Calculated properties

Hf3Zr2CN4 (Immm) (+3.6% biaxial strain parallel to (001)) was studied in GGA-PBEsol, where its density of states within about 0.2 eV of the Fermi level equals 0.289 states/eV per atom, its energy relative to the unstrained cell equals 48.66 meV/atom and its mean in-plane stress, positive in tension equals 17.82 GPa. Within DFT-LDA, ordered Ga0.25Al0.75Sb (Pmm2) is found to have a density of states within about 0.2 eV of the Fermi level of 0.619 states/eV per atom. Within rSCAN, BaZrGe2 (Pmn2_1) ([010] axis strained uniaxially by +2%) is found to have a density of states within about 0.2 eV of the Fermi level of 0.530 states/eV per atom. LaY (P-6m2) was studied in GGA-PBE, where its density of states within about 0.2 eV of the Fermi level equals 1.915 states/eV per atom. Zr2Ge2TeO (P4mm) was studied in TPSS (remark: doubtful: the average over energy may be far from the value at the Fermi level itself, and can even change the other way), where its density of states within about 0.2 eV of the Fermi level equals 0.167 states/eV per atom. Within r2SCAN meta-GGA, Li2TlPb (Fm-3m) (remark: doubtful) is found to have a density of states within about 0.2 eV of the Fermi level of 0.416 states/eV per atom and a mean Fermi velocity of 11.01 10⁵ m/s. Co3NiSi4 (R3) (external pressure of 3 GPa) was studied in RPBE, where its density of states within about 0.2 eV of the Fermi level equals 0.387 states/eV per atom. LiCdH2 (P4/mmm) was studied in r2SCAN+D3(BJ), where its density of states within about 0.2 eV of the Fermi level equals 0.164 states/eV per atom and its mean Fermi velocity equals 9.133 10⁵ m/s. Within optB88-vdW, Si7C (P-43m) (+1.6% biaxial strain parallel to (111)) is found to have a density of states within about 0.2 eV of the Fermi level of 0.042 states/eV per atom. Within GGA-PBEsol, cubic Heusler Mn3Ge (remark: doubtful) is found to have a density of states within about 0.2 eV of the Fermi level of 0.736 states/eV per atom, a mean Fermi velocity of 1.884 10⁵ m/s, a spin polarisation near the Fermi level of 86.63 %, a largest spin moment on one atom of 2.570 μB and an energy relative to the P63/mmc structure of -74.48 meV/atom. In the lab, Mn3Ge (hexagonal, breathing kagome, P63/mmc) shows an ordered moment of 2.2 μB (for Mn, 10 K, polarized neutron diffraction). Ni2CuSn (Amm2) (+1.12% shear deformation between [010] and [001]) was studied in GGA-PBE, where its density of states within about 0.2 eV of the Fermi level equals 0.630 states/eV per atom, its energy relative to the unstrained cell equals 0.234 meV/atom and its shear stress equals 0.524 GPa. Within GGA-PBE, Zn2Bi (P6_3/mmc) is found to have a density of states within about 0.2 eV of the Fermi level of 0.459 states/eV per atom.